Calculated properties

CuNi2AuSn2 (P-3m1); PET-OMat-S (machine-learned potential); bulk modulus: 119 GPa
AgLi5AlSn (R3m), -1.6% uniaxial strain along [0001]; PBEsol; lattice constant a: 4.557 Å; lattice constant c: 21.89 Å; density: 3.648 g/cm³; mean distance to the nearest neighbour: 2.696 Å; shortest distance from Al to its first shell of neighbours: 2.608 Å; longest distance from Al to its first shell of neighbours: 2.787 Å
HfZrPdP (No. 11); PBE; formation energy: -0.94 eV per atom
TaVO5 (No. 6); PBE; volume: 12.9 Å³ per atom; vs measured: TaVO5 (Pnma): volume 16.19 Å³/atom (diffraction)